Simulation summary

Calculations on trigonal TiO2 (P321) with r²SCAN yield an average volume per atom of 10.2 A^3/atom. As measured, TiO2 (P42/mnm) has a volume of 10.41 Å³/atom (diffraction). With r2SCAN+rVV10, we obtain for ScHfBi2 (P-3m1) a rigidity modulus of 43 GPa and a Young modulus of 108 GPa. With r²SCAN, we obtain for hexagonal Ra3Pd2 (P6_3/mmc) a rigidity modulus of 7 GPa and a Young modulus of 17 GPa. Calculations on a (1 1 0)-oriented monoclinic MnCo5Pt4 surface (C2) with r²SCAN yield a γ_surf of 2.00 J/m². Calculations on BaSn2Bi (P4/mmm) with r2SCAN+rVV10 yield a crystal density of 7.73 g/cm^3, a ΔE vs. competing phases of 123 meV per atom, an atomization energy per atom of 3.35 eV per atom and a DOS at E_F of 0.64 per eV per atom. With r²SCAN, we obtain for trigonal Hf8Zr8C12F9 (P-3m1) a rigidity modulus of 83 GPa and a Young modulus of 208 GPa. With r²SCAN, we obtain for Nb12Sb7Te21 (R3m) a formation energy of -0.46 eV per atom. Calculations on triclinic Ba3TeO6 (P-1) with r²SCAN yield an E_ST (electron) of 1.08 eV, an electron polaron level depth (E_CBM − ε_pol) of 2.61 eV and a self-trapping energy of a metal- or metalloid-centered electron polaron of 1.08 eV. Calculations on tetragonal GaS2 (P-4m2) with optB86b-vdW yield a formation energy of -0.33 eV per atom. Calculations on rhombohedral Mn3MoO6 (R3) with HSE06 yield an average volume per atom of 11.4 A^3/atom. Calculations on cubic RbLaTi2O6 (Pm-3m) with r2SCAN+rVV10 yield an average volume per atom of 12.1 A^3/atom. Calculations on orthorhombic CeZr5N8 (Pmn2_1) with r²SCAN yield a rigidity modulus of 85 GPa and a Young modulus of 223 GPa. With r²SCAN, we obtain for a (0 0 1)-oriented monoclinic NaPt8 surface (C2/m) a γ_surf of 1.21 J/m². With r2SCAN+rVV10, we obtain for a (2 0 -1)-oriented monoclinic Sb3Te2S2 surface (C2/m) a workfunction of 4.24 eV. With r²SCAN, we obtain for Mo6Os7Ir2N3 (Cm) a crystal density of 16.62 g/cm^3, a ΔE vs. competing phases of 56 meV per atom, an atomization energy per atom of 6.86 eV per atom and a DOS at E_F of 0.54 per eV per atom. Calculations on tetragonal ordered Hf0.2Ti0.8N (I4/m) with r²SCAN yield an average volume per atom of 10.0 A^3/atom. Calculations on orthorhombic In2VO5 (Pna2_1) with r2SCAN+U (remark: the magnetic order is undecided) yield a net magnetic moment μ of 0.12 μB/atom. With PBEsol, we obtain for rhombohedral Mo3NiGe4 (R3) a crystal density of 9.08 g/cm^3, a ΔE vs. competing phases of 92 meV per atom and a DOS at E_F of 0.53 per eV per atom. Calculations on rhombohedral Fe2Co7Al6 (R-3m) with r²SCAN yield a largest atomic magnetic moment of 2.92 μ_B, a spontaneous magnetization of 0.67 T, an abs(P(E_F)) of 19 % and an energy of the lowest non-ferromagnetic order relative to the ferromagnetic state of 37 meV per magnetic atom. Calculations on MoPd2 (Immm) with r²SCAN yield an average volume per atom of 14.8 A^3/atom. Calculations on TaNi6Te2 (Cmmm) with r²SCAN yield a net magnetic moment μ of 0.00 μB/atom. With HSE06, we obtain for orthorhombic CaLaMgGaO5 (P2_12_12_1) a computed minimum direct band gap of 4.64 eV, a crystal density of 4.97 g/cm^3 and a ΔE vs. competing phases of 88 meV per atom. With r²SCAN, we obtain for rhombohedral Rb2CaHgF6 (R3) a bulk modulus B_0 of 37 GPa. With r2SCAN+D4, we obtain for rhombohedral V6MoSe11S3 (R3) (remark: the magnetic order is undecided) a net magnetic moment μ of 0.00 μB/atom. Calculations on orthorhombic CaFe2Al8Si2 (Cmcm) with HSE06 yield a computed E_g of 0.00 eV. With r²SCAN, we obtain for rhombohedral Zr6Pd16Si7 (R3m) a formation energy of -0.71 eV per atom. Calculations on a (4 0 1)-oriented monoclinic W2Re3O2N8H5 surface (Cm) with r2SCAN+rVV10 (remark: may be polar) yield a γ_surf of 1.94 J/m². With r2SCAN+rVV10, we obtain for triclinic BiMg3Al5Te9 (P1) a ΔE vs. competing phases of 22 meV per atom and an atomization energy per atom of 3.36 eV per atom. With r²SCAN, we obtain for a (2 0 -1)-oriented monoclinic HfSn3O8 surface (P2/m) a γ_surf of 1.24 J/m². Calculations on CdMn12Al7Si11O44(AsO4) (P1) with r2SCAN+U (remark: the magnetic order is undecided) yield a largest atomic magnetic moment of 4.35 μ_B, a spontaneous magnetization of 0.14 T and an energy of the lowest non-ferromagnetic order relative to the ferromagnetic state of -3 meV per magnetic atom. Calculations on triclinic Cd7GaSi7BAs12P4 (P1) with B3LYP yield a computed E_g of 1.52 eV. Calculations on Sc2Hf3N6 (C2/m) with r²SCAN yield a rigidity modulus of 142 GPa and a Young modulus of 344 GPa.